Task: estimate the HSEsol result for Zn3Cd2MgO6 [P31m, #157].
Answer: calculated E_gap 2.15 eV

Q: What does PBE give for the Sn3SeTe2 (11-20) surface [P-3m1, #164] (8.9 Å film)?
A: The calculated E_gap is 0.64 eV.

Task: estimate the HSE06@PBE result for the wurtzite aluminum arsenide (10-10) surface [P6_3mc, #186] (10.5 Å film).
Answer: calculated E_gap 2.25 eV
Experiment gives bulk AlAs (F-43m) a band gap of 2.15 eV (300 K).

Task: estimate the GW (G0W0 from PBE) result for B1 magnesium selenide.
Answer: calculated E_gap 2.82 eV
In the lab, MgSe (zinc blende, F-43m) shows a band gap of 4.05 eV (300 K).

Task: estimate the PBE+D3 result for the phenacite-type germanium nitride (0001) surface (7.8 Å film).
Answer: calculated E_gap 0.61 eV

Task: estimate the HSE06@PBE result for the rock-salt cesium chloride (001) surface (10.3 Å film).
Answer: calculated E_gap 5.92 eV
As measured, bulk CsCl (Pm-3m) has a band gap of 8.3 eV.

Q: What does HSEsol give for the AlIn2P2As (11-20) surface [P3m1, #156] (8.2 Å film)?
A: The calculated E_gap is 1.85 eV.

Q: What does HSE06 give for InGaAl2O6 [P1]?
A: The calculated E_gap is 3.91 eV.